Simulation summary

gamma-germanium(IV) nitride (space group Fd-3m, no. 227), vanadium-on-Ge substitution (4-fold site), 1 out of 12 by DFT (LDA) → lattice constant a 8.188 Å, avg. dopant–NN distance (4 neighbors) 1.871 Å, relative change in mean atomic volume 0.464 %
TaMo2 (space group Fmmm, no. 69) by DFT-PBEsol → ΔH_f -0.1 eV/atom
tetragonal strontium titanium oxide (space group I4/mcm, no. 140), (100) surface, 10.9 Å thick film by DFT (LDA) → E_vac − E_VBM 6.6 eV [experimental value: SrTiO3 (cubic perovskite, Pm-3m): ionisation energy 7.5 eV ((001) face, photoelectron spectroscopy)]
TaS2 (tantalum(IV) sulfide) (space group R-3m, no. 166), nanosheet, 1-layer by r2SCAN+rVV10 → density of states N(E) averaged over approximately E_F ± 0.2 eV 0.519 states/eV per atom
PdNiInSb (space group Pmn21, no. 31), (100) surface, 7.3 Å thick film by DFT (r2SCAN) → density of states N(E) averaged over approximately E_F ± 0.2 eV 0.416 states/eV per atom
Hf3TiC4 (space group R-3m, no. 166), (11-20) surface, 8.0 Å thick film by DFT (LDA) → electron work function 4.1 eV
B6P (space group R-3m), (0001) surface, 7.9 Å film by r2SCAN+D3(BJ) → electron affinity 4.3 eV
Sc4InN5 (space group I4/mmm, no. 139), (110) surface, 6.8 Å thick film by DFT (r2SCAN) → specific surface energy 1.3 J m-2
Ti3Co4Al5 (space group Pm), Hf substituting for Ti (site 3 of 3), 1 in 6 by DFT-PBEsol → lattice constant a 5.415 Å, lattice constant b 3.666 Å, unit-cell edge length c 8.563 Å, avg. dopant–NN distance (12 neighbors) 2.733 Å, relative change in mean atomic volume 1.746 %
Mg5ZnO6 (space group Cmmm, no. 65), (010) surface, 6.3 Å thick film by PBE+D3(BJ) → electron affinity 1.9 eV
Co3Au (space group Pm-3m) by LAK (remark: doubtful: it includes the strain energy of another functional's geometry) → ΔH_mix from the Fm-3m end members Au and Co 125.1 meV atom⁻¹
IrCo2Ni, (100) film, about 10 Å thick ({100} on the underlying tetragonal axes) by DFT-PBEsol → magnetic moment per atom 1.1 μB/atom